Computed values

KSbO3-type La3Ir3O11 | DFT (r2SCAN) | heat of formation: -2.21 eV per atom
Zn2CoTeO6 [C2/c] | r2SCAN+U | heat of formation: -1.48 eV per atom
NiCd [Fd-3m] | DFT (r2SCAN) | volume: 15.2 A^3/atom [measured: volume 15.41 Å³/atom (293 K, diffraction)]
AgGaTe2 [I-42d] | r2SCAN+rVV10 | BTE-calculated LTC along the a axis at 300 K using r2SCAN: 1.58 W/(m·K) | lattice thermal cond. κ_latt ∥ b (T = 300 K, r2SCAN, Boltzmann eq.): 1.58 W/(m·K) | κL,c(300 K) from DFT (r2SCAN) + phonon BTE: 1.53 W/(m·K) | κ-weighted median phonon MFP (r2SCAN, BTE, 300 K): 43.2 nm | mean κ_lat at 300 K with no phonon–isotope scattering (r2SCAN phonon BTE): 1.57 W/(m·K) | τ_4ph⁻¹/τ_tot⁻¹ for heat-carrying modes (r2SCAN-BTE, T = 300 K): 26.6 % [measured: thermal conductivity 1 W/(m K) (chalcopyrite, 300 K)]
delafossite CoPdO2 [R-3m] | r2SCAN, from the optical spectrum | intraband plasma frequency: 3.77 eV [measured: plasma energy 4.13 eV (in the basal plane, Drude-Lorentz fit to infrared conductivity)]
BaNiGe [Pnma] | DFT (PBEsol) | electrical resistivity at 300 K: 118.4 uOhm cm
Y3Te4 [C2/m] | r2SCAN+rVV10, for the best-conducting or the mean polarisation | energy of the lowest-lying plasmon mode for the most conducting or the mean polarization: 1.13 eV
FeAl3Si2 [Pbcn] | isotropic Eliashberg theory in r2SCAN | superconducting Tc within the isotropic approximation to Eliashberg theory: 2.1 K
Ti3Co4Zn [R-3m], (12-38) surface | DFT (r2SCAN) | surface energy per unit area: 2.68 J/m^2
stannite Cu2ZnSiS4 [I-42m] | r2SCANh | heat of formation: -0.72 eV per atom
Bi2NiO6 [P42/mnm] | Meep, on r2SCAN+U with the gap of HSE06 | wire-grid polarizer extinction ratio at 248 nm: 18.7 dB | wire-grid transmittance T at λ = 248 nm: 50 %
soda niter (NaNO3) | phonons at Γ and the response to a field (r2SCAN+rVV10) | DC dielectric constant specified in the AMSET settings: 5.5 | effective polar optical phonon energy: 26 meV
RbCd4As3 [R-3m], (0001) surface | r2SCAN+rVV10 | surface energy per unit area: 0.50 J/m^2
CaLaGa3S7 [Cmm2] | r2SCAN+rVV10 | heat of formation: -1.46 eV per atom
LiCrGeO4 [P4122] | DFT (r2SCAN) | bulk modulus B: 149 GPa
RuSi2 [Cmce], (211) surface | DFT (PBEsol) | surface energy per unit area: 2.00 J/m^2